First-principles data

SevenNet-l3i5 (machine-learned potential) gives Hf2N2S [P-3m1] a mean atomic volume of 14.4 Å³/atom.

DFT (PBEsol) predicts that Zn4Hg2Se5Te [P3m1] has a mean atomic volume of 25.4 Å³/atom.

PET-MAD-S 1.6 (machine-learned potential) predicts that Cu4RbTe3 [P4/mmm] (under biaxial strain of +1.5% in the (001) plane) has a mean atomic volume of 24.1 Å³/atom.

DFT (PBE) gives InNiZr2Li [Cmmm] (under biaxial strain of -0.5% in the (001) plane) a mean atomic volume of 18.4 Å³/atom.

DFT (PBEsol) gives WMoO6 [P4mm] a mean atomic volume of 13.9 Å³/atom.

MACE-MPA-0 (machine-learned potential) predicts that Sn3GeO8 [I-42m] has a mean atomic volume of 11.2 Å³/atom.

DFT (PBEsol) predicts that NaBr2Cl [P4/mmm] has a mean atomic volume of 31.5 Å³/atom.

GFN1-xTB (tight binding) predicts that NbW2TiS8 [P3m1] (under biaxial strain of -2% in the (0001) plane) has a mean atomic volume of 16.1 Å³/atom.

DFT (PBE) predicts that Pd6FeMn [P4/mmm] has a mean atomic volume of 14.9 Å³/atom.

GFN1-xTB (tight binding) gives GeSi3C4 [Pmm2] a mean atomic volume of 11.5 Å³/atom.

Stillinger-Weber (force field) gives Cd6S5Se [P3m1] (under biaxial strain of -0.8% in the (10-10) plane) a mean atomic volume of 25.0 Å³/atom.

DFT (r2SCAN) gives In3Ru [P42/mnm] (uniaxial strain ∥ [001]: -3%) a mean atomic volume of 22.3 Å³/atom.

DFT (PBE) predicts that Zn2AsI [P-6m2] (at 0.5 GPa) has a mean atomic volume of 23.0 Å³/atom.

SevenNet-l3i5 (machine-learned potential) gives 8H-ZnS (uniaxial strain ∥ [0001]: -1%) a mean atomic volume of 20.1 Å³/atom. Measurements on unstrained ZnS (8-layer polytype, P63mc) find a volume of 19.71 Å³/atom (diffraction).

DFT (PBEsol) predicts that Hg2Cd2O3S [P4/mmm] has a mean atomic volume of 15.5 Å³/atom.

PET-OMAD-S (machine-learned potential) gives TlZnScC2 [P-4m2] (P = 5 GPa) a mean atomic volume of 15.3 Å³/atom.

DFT (r2SCAN) predicts that TaNbC2 [P-6] (+0.8% biaxial strain in the (0001) plane) has a mean atomic volume of 12.3 Å³/atom.

vdW-DF-C09 predicts that Cs2FCl [P4/mbm] has a mean atomic volume of 29.4 Å³/atom.

PET-OMAD-S (machine-learned potential) gives MoHfN2 [P-3m1] a mean atomic volume of 10.7 Å³/atom.

PET-MAD-S 1.6 (machine-learned potential) predicts that Ga2SbF [R-3m] has a mean atomic volume of 18.3 Å³/atom.

PET-OMat-S (machine-learned potential) predicts that AlFeCrSb [P21] (uniaxial strain ∥ [001]: +1%) has a mean atomic volume of 15.1 Å³/atom.

rigid-ion Morse (force field) predicts that SnO2 [C2] (under biaxial strain of -1% in the (001) plane) has a mean atomic volume of 31.8 Å³/atom. In experiments on unstrained SnO2 (P42/mnm), the volume is 11.92 Å³/atom (diffraction).

DFT (r2SCAN) predicts that HfTiVN3 [P3m1] (+1.6% biaxial strain in the (10-10) plane) has a mean atomic volume of 10.2 Å³/atom.

DFT (PBEsol) predicts that NiCoPtSi6 [I4mm] (P = 6 GPa) has a mean atomic volume of 13.3 Å³/atom.